DFT results

Compound  Symmetry  Case  Theory  Remark  Result  measured
GaGe$_{2}$Bi  I-42d, #122  -  r2SCAN meta-GGA  metallic, and in good metals electrons carry most of the heat; the lattice part leaves out scattering by electrons, so may be too high  lowest q = 0 optical phonon frequency ν$_{opt}$ (minus sign if imaginary) 49.46 cm^-1; Tr(κ$_{L}$)/3 at 300 K 12.06 W/(m K); κ$_{L}$ (⊥ c, 300 K) 12.28 W/(m K); c-axis phonon thermal conductivity κ$_{ph}$ at T = 300 K 11.63 W/(m K); average κ$_{L}$ at 300 K (isotopically pure) 12.29 W/(m K)  -
InSbO$_{4}$ (indium antimonate)  P2$_{1}$/c, #14  -  r2SCAN meta-GGA  -  mean interatomic distance between indium and its 6 nearest neighbouring atoms 2.161 angstrom  -
Nb$_{4}$B$_{2}$SnTe  P-6m2, #187  -  HSE06 hybrid DFT  without LO-TO splitting  highest optical phonon frequency at Γ 644 cm^-1  -
CsKSeS  P3m1  -  SCAN  -  electron band mass 0.44 m_e  -
LiCa$_{2}$NTe  P4/mmm, #123  -  PET-OMAD-S (machine-learned potential)  -  cell volume per atom 19.6 A^3/atom  -
Li$_{6}$AsO$_{5}$I  F-43m, #216  -  DFT (PBEsol)  -  static k value 8.3  -
half-Heusler LuPdBi  -  -  DFT (PBEsol)  without LO-TO splitting  highest optical phonon frequency at Γ 148 cm^-1  -
ZrTi$_{2}$Al$_{2}$  P4/mbm, #127  -  DFT (PBEsol)  -  cell volume per atom 17.4 A^3/atom  -
MgZn$_{3}$S$_{4}$  P-4m2, #115  in the unit cell of MgCd$_{3}$S$_{4}$  PBE0  -  calculated minimum direct band gap 3.366 eV  Zn0.75Mg0.25S (alloy, P63mc): band gap 3.95 eV (film, 300 K, optical transmission)
Ba$_{2}$AsCl  R-3m, #166  -  DFT-LDA  -  VRH shear modulus G 18.40 GPa; VRH Young's modulus 46.51 GPa; elastic constant C$_{11}$ 65.08 GPa; elastic constant C$_{12}$ 21.41 GPa; elastic constant C$_{13}$ 24.59 GPa  -
Ba2Rh  P-3m1  on the lattice of Ba2Au  TPSS  -  density of states within about 0.2 eV of the Fermi energy 0.785 states/eV per atom; average Fermi velocity 3.779 10⁵ m/s  -
Nb$_{2}$C (diniobium carbide)  P-3m1, #164  biaxially strained by +2.4% in the (10-10) plane  AM05  -  cell volume per atom 14.2 A^3/atom  -
ZnTaN2  I41/amd  -  HSE06 hybrid DFT  -  calculated band gap 0.00 eV  -
NbMo$_{2}$C  Cmcm, #63  in the unit cell of NbV$_{2}$C  HSE06 hybrid DFT  -  lowest q = 0 optical phonon frequency ν$_{opt}$ (minus sign if imaginary) 180.5 cm^-1  -
Ni6Ga4MgAl  I4/mmm  -  DFT (PBEsol)  -  elastic constant C$_{33}$ 182.2 GPa; elastic constant C$_{44}$ 99.73 GPa; Voigt-Reuss-Hill Poisson ratio ν$_{VRH}$ 0.344; polycrystalline longitudinal elastic wave velocity v$_{l}$ 5.401 km/s; polycrystalline transverse sound velocity 2.634 km/s; θ$_{D}$ from elastic constants 383.8 K  -
Pb$_{2}$SnSSe$_{2}$  P-3m1, #164  biaxially strained by -1% in the (10-10) plane  r2SCAN meta-GGA  -  lowest q = 0 optical phonon frequency ν$_{opt}$ (minus sign if imaginary) -28.03 cm^-1  -
ZrSe$_{2}$ (zirconium diselenide)  P6$_{3}$mc, #186  in the unit cell of TiSe$_{2}$  r²SCAN+rVV10  -  mean distance to the closest neighbouring atom 2.637 angstrom; average distance from the Zr site to its 6 nearest neighbors 2.638 angstrom  -
monoclinic Cd4SSeTe3Zn  Cm, no. 8  -  r2SCAN meta-GGA  -  lowest q = 0 optical phonon frequency ν$_{opt}$ (minus sign if imaginary) 33.55 cm^-1  -
BaCdBiF  P4/nmm, #129  -  r2SCAN meta-GGA  doubtful  lattice parameter c 9.836 angstrom  -
HfN$_{2}$O$_{6}$F$_{2}$  P-3m1, #164  -  SevenNet-l3i5+D3(BJ) (machine-learned potential)  doubtful: it relaxed to a cell whose proportions differ from the given one's by over 8%; without LO-TO splitting  highest optical phonon frequency at Γ 1159 cm^-1  -
YRhPdIn  F-43m, #216  -  HSE06 hybrid DFT  -  lowest q = 0 optical phonon frequency ν$_{opt}$ (minus sign if imaginary) 93.97 cm^-1  -
Ag$_{9}$Cu  P4/mmm, #123  -  DFT (PBEsol)  -  lowest q = 0 optical phonon frequency ν$_{opt}$ (minus sign if imaginary) 35.88 cm^-1  -
LiSc$_{2}$TaO$_{6}$  R3, #146  biaxially strained by +0.75% in the (0001) plane  DFT (PBEsol)  -  lowest q = 0 optical phonon frequency ν$_{opt}$ (minus sign if imaginary) 156.8 cm^-1  -
Tl$_{2}$BaSn$_{2}$Te$_{4}$  C2/m, #12  -1.5% [010] uniaxial strain  DFT (PBEsol)  -  cell volume per atom 34.3 A^3/atom  -
Zr$_{2}$C (dizirconium carbide)  P-3m1, #164  -  HSE06 hybrid DFT  -  cell volume per atom 17.3 A^3/atom  -
MoRh  P4/mmm, #123  -  DFT (PBEsol)  -  cell volume per atom 14.3 A^3/atom  -
NaSnP  R3m, #160  -  r2SCAN meta-GGA  -  cell volume per atom 25.9 A^3/atom  -
Sr$_{2}$IrZn  Cm, #8  -  DFT (PBEsol)  -  a 7.487 angstrom; lattice parameter b 4.318 angstrom; lattice parameter c 8.214 angstrom; volumetric mass density 5.693 g/cm^3; mean distance to the closest neighbouring atom 2.825 angstrom; mean interatomic distance between zinc and its 3 nearest neighbouring atoms 2.494 angstrom  -
Hf$_{2}$AlSiGe  Imm2, #44  -  r2SCAN meta-GGA  -  ΔH$_{f}$ -0.60 eV atom⁻¹  -
LaSeCl  Pnma, #62  -  r2SCAN meta-GGA  -  a 7.646 angstrom; lattice parameter b 4.370 angstrom; lattice parameter c 9.145 angstrom; volumetric mass density 5.506 g/cm^3; mean distance to the closest neighbouring atom 2.990 angstrom; mean interatomic distance between selenium and its 5 nearest neighbouring atoms 3.184 angstrom  a = 7.606, b = 4.335, c = 9.101 Å (on the paper's own axes)
Nb$_{5}$Pt$_{3}$  Cmmm, #65  -  DFT (PBEsol)  without LO-TO splitting  highest optical phonon frequency at Γ 242 cm^-1  -
Rh$_{2}$Sb  Fm-3m, #225  -  WC  -  density of states within about 0.2 eV of the Fermi energy 0.417 states/eV per atom; average Fermi velocity 7.085 10⁵ m/s  -